Simulation summary

With SCAN+rVV10, we obtain for the (010) surface of monoclinic La<sub>6</sub>RuTe<sub>5</sub> (C2/m, no. 12) (13.4 Å film) an electron work function of 3.1 eV.
With r2SCAN meta-GGA, we obtain for a film with its surfaces parallel to the (010) planes of SrMg<sub>5</sub>In<sub>6</sub> (about 7 Å thick ({110} on the underlying tetragonal axes), with Ga for the outermost In) (remark: doubtful) a mean density of states in a window of roughly ±0.2 eV centred on E<sub>F</sub> of 0.463 states/eV per atom.
Calculations on the (110) surface of C49 TiSi<sub>2</sub> (13.6 Å film) with HSE12s yield a mean density of states in a window of roughly ±0.2 eV centred on E<sub>F</sub> of 0.231 states/eV per atom.
With PET-OMat-S (machine-learned potential), we obtain for the neutral indium vacancy (site 2 of 3) in tetragonal CoIn<sub>6</sub> (P4/mmm, no. 123) (28-atom cell, In-rich) a formation energy of 0.3 eV.
Calculations on tetragonal RuIrO<sub>4</sub> (I4<sub>1</sub>md, no. 109) with DFT (PBEsol) yield a mean density of states in a window of roughly ±0.4 eV centred on E<sub>F</sub> of 0.485 states/eV per atom, a Hill shear modulus of 103.6 GPa, a Hill Young's modulus E<sub>H</sub> of 277.9 GPa, a single-crystal elastic constant C11 of 533.3 GPa, a single-crystal elastic constant C12 of 71.84 GPa and a single-crystal elastic constant C13 of 212.6 GPa.
With PET-OMat-S (machine-learned potential), we obtain for aluminum at the chromium position in β-Cr<sub>2</sub>N (1 in 18) a substitution energy of 0.3 eV.
With rVV10, we obtain for tetragonal Ba<sub>5</sub>Ga (P4/mmm, no. 123) an average volume per atom of 51 Å^3/atom.
With r2SCAN+rVV10, we obtain for neutral scandium on the barium site in orthorhombic Ba<sub>2</sub>ScTaO<sub>6</sub> (Amm2, no. 38) (30-atom cell) a calculated largest eigenvalue gap in the neighborhood of the Fermi level of 2.590 eV and a calculated HOMO-LUMO energy gap ΔE<sub>HL</sub> of 0.000 eV. In experiments on undoped Ba2ScTaO6 (Fm-3m), the band gap is 4.66 eV (powder, diffuse reflectance).
Calculations on bromine at the sulfur position in molybdenite (MoS<sub>2</sub>) (P6<sub>3</sub>/mmc, no. 194) (1 in 16) with HSE06+D3(BJ) yield a calculated largest eigenvalue gap in the neighborhood of the Fermi level of 0.912 eV and a calculated HOMO-LUMO energy gap ΔE<sub>HL</sub> of 0.000 eV.
With DFT (PBEsol), we obtain for Ag substituting for Mn in Mn3Al9Si (P63/mmc) (1 in 6) (remark: doubtful) a substitution energy of 1.7 eV.
Calculations on a neutral N vacancy (site 2 of 2) in Ga4N3P (I-42m) (32-atom cell, from the pure elements) with SevenNet-0 (machine-learned potential) yield a formation energy of 1.3 eV.
With DFT (PBEsol), we obtain for the (010) surface of monoclinic Sn<sub>2</sub>Ge<sub>3</sub>Se<sub>4</sub>Te (Cm, no. 8) (8.2 Å film) an ionization energy of 4.7 eV.